Q: What does GGA-PBEsol give for AlAsGa₂P₂ (P3m1) (+1% uniaxial strain parallel to [11̄00])?
A: The mean atomic volume is 21 Å^3/atom.

Task: estimate the MACE-MPA-0 (machine-learned potential) result for V2AsPO8 (I-4).
Answer: mean atomic volume 18 Å^3/atom

Q: What does rev-vdW-DF2 give for BiGe₂InTe₅ (R3m)?
A: The mean atomic volume is 31 Å^3/atom.

Task: estimate the r²SCAN result for CdGeMgO₆Sn (R3) (under biaxial strain of +3% in the (0001) plane).
Answer: mean atomic volume 11 Å^3/atom

Q: What does GGA-PBEsol give for cubic cesium silver indium bromide?
A: The mean atomic volume is 33 Å^3/atom.

Task: estimate the GGA-PBEsol result for MoCoNi2 (F-43m).
Answer: mean atomic volume 12 Å^3/atom

Task: estimate the GGA-PBEsol result for alpha-pentatantalum trisilicide (under biaxial strain of -1.6% in the (001) plane).
Answer: mean atomic volume 15 Å^3/atom
When unstrained Ta5Si3 (I4/mcm) is measured, the volume is 15.44 Å³/atom (diffraction).

Q: What does LDA give for Bi2Ru2O7 (Fd-3m) (-1.5% biaxial strain in the (110) plane)?
A: The mean atomic volume is 12 Å^3/atom.